In experiments on SbO2 (C2/c), the volume is 12.66 Å³/atom (diffraction).
Q: What does r2SCAN meta-GGA give for clinocervantite (antimony tetroxide)?
A: The V/N is 12.8 Å^3/atom.

In the lab, CrAs (Pnma) shows a volume of 15.57 Å³/atom (diffraction).
Q: What does SevenNet-0 (machine-learned potential) give for orthorhombic chromium arsenide?
A: The V/N is 16.0 Å^3/atom.